Calculated properties

face-centered cubic platinum by PW91 => volume 15.7 Å³ per atom; vs expt.: volume 15.09 Å³/atom (diffraction)
NaLiTeSe in No. 156, (4,4) superlattice by PBEsol => volume 24.9 Å³ per atom
lithium monoboride in No. 194 by PBEsol => volume 10.7 Å³ per atom
Ga2AlAs3 in No. 156 by GFN1-xTB (tight binding) => volume 23.2 Å³ per atom
MoWO6 in No. 11, (2,2) superlattice by PBE => volume 14.5 Å³ per atom
CoPtNi4Cu2 in P3m1, 2 + 2 superlattice by EAM (force field) => volume 11.6 Å³ per atom
Fe4Co2AgAu in No. 47, (2,2) superlattice by PBE => volume 13.3 Å³ per atom
SrSeS in Cmmm, 1 + 1 superlattice by PBEsol => volume 27.1 Å³ per atom